First-principles data

ScAlN2 (P4/mmm) was studied in AM05, where its volume equals 10.0 Å³ per atom.
Within r²SCAN, AlTh (#63) (uniaxial strain ∥ [100]: +1.2%) is found to have a volume of 27.0 Å³ per atom.
Within GGA-PBEsol, Ta4InAlC2 (P-6m2) is found to have a volume of 14.7 Å³ per atom.
NiSi2 (nickel disilicide) (#139) was studied in GFN1-xTB (tight binding) (remark: doubtful: it relaxed to a cell whose proportions differ from the given one's by over 8%), where its volume equals 15.3 Å³ per atom. In experiments on NiSi2 (Fm-3m), the volume is 13.17 Å³/atom (diffraction).
Hg2Sb2O5 (#164) was studied in rev-vdW-DF2, where its volume equals 15.2 Å³ per atom.
Within GGA-PBEsol, Ge2Sb2Te5 (Cm) is found to have a volume of 29.9 Å³ per atom.
GeSi9 (#160) was studied in MACE-MPA-0 (machine-learned potential), where its volume equals 20.7 Å³ per atom.
Ni3PtGe4 (#26) (uniaxial strain ∥ [100]: +1.5%) was studied in SevenNet-0 (machine-learned potential), where its volume equals 14.4 Å³ per atom.
Within GGA-PBEsol, Sr2AlTaO6 (strontium aluminum tantalate) (#87) is found to have a volume of 11.8 Å³ per atom.
wurtzite aluminum antimonide ((11-20) biaxial strain, ε = +1%) was studied in SevenNet-l3i5 (machine-learned potential), where its volume equals 30.6 Å³ per atom. When unstrained AlSb (F-43m) is measured, the volume is 28.86 Å³/atom (diffraction).
AlCo2Ru (#225) was studied in MACE-MPA-0 (machine-learned potential), where its volume equals 12.5 Å³ per atom.
Na5PF2 (#123) (at p = 6 GPa) was studied in PBE+D3(BJ), where its volume equals 16.2 Å³ per atom.
MgSnO3 (R32) was studied in SevenNet-l3i5 (machine-learned potential), where its volume equals 11.7 Å³ per atom.
Li4ZnCd3As4 (P-43m) (at 4 GPa) was studied in GGA-PBE, where its volume equals 18.9 Å³ per atom.
SnCuO2 (#107) was studied in LDA, where its volume equals 14.9 Å³ per atom.
Within MACE-MPA-0 (machine-learned potential), HfZr2TiO8 (P-42m) is found to have a volume of 11.2 Å³ per atom.
Within LDA, Ge2ScGaS5 (#156) is found to have a volume of 18.7 Å³ per atom.
SnCuAg2 (#25) ((001) biaxial strain, ε = -2%) was studied in MACE-MPA-0 (machine-learned potential), where its volume equals 17.7 Å³ per atom.
Within r²SCAN, Zn2MgS3 (#8) (Cm ordering) is found to have a volume of 20.5 Å³ per atom.
Al4Cu2CoIr (#35) (uniaxial strain ∥ [010]: +2.25%) was studied in GGA-PBE, where its volume equals 13.3 Å³ per atom.
Within GFN1-xTB (tight binding), AlGa4P4As (#44) ((001) biaxial strain, ε = -0.8%) is found to have a volume of 22.2 Å³ per atom.
Within LDA, TiScN2 (#123) (at p = 5 GPa) is found to have a volume of 9.7 Å³ per atom.
ZnMgSi2N4 (#7) (at p = 5 GPa) was studied in r²SCAN+rVV10, where its volume equals 10.1 Å³ per atom.
AlGaScN3 (#156) was studied in GGA-PBEsol, where its volume equals 12.0 Å³ per atom.
AlPO4 (aluminium phosphate) (#62) was studied in GGA-PBEsol, where its volume equals 9.9 Å³ per atom. In experiments on AlPO4 (P3121), the volume is 12.86 Å³/atom (diffraction).
Within PET-OMat-S+D3(BJ) (machine-learned potential), GaIn2Sc2N5 (#8) is found to have a volume of 11.5 Å³ per atom.
Within PET-OMat-S+D3(BJ) (machine-learned potential), Ga6In2Se5S3 (#156) is found to have a volume of 24.5 Å³ per atom.
Rh2YGe2 (#139) was studied in LDA, where its volume equals 16.7 Å³ per atom. Experiment gives it a volume of 17.18 Å³/atom (diffraction).
Within PET-OMAD-S (machine-learned potential), Al4CdO7 (#15) is found to have a volume of 12.2 Å³ per atom.
Within rVV10, Ge2SeCTe5 (#156) is found to have a volume of 27.0 Å³ per atom.
Within LDA, Bi2Sc2Te3 (#166) is found to have a volume of 29.1 Å³ per atom.
normal spinel Mg2SnO4 (Fd-3m) (at 10 GPa) was studied in PET-OMAD-S+D3(BJ) (machine-learned potential), where its volume equals 10.5 Å³ per atom.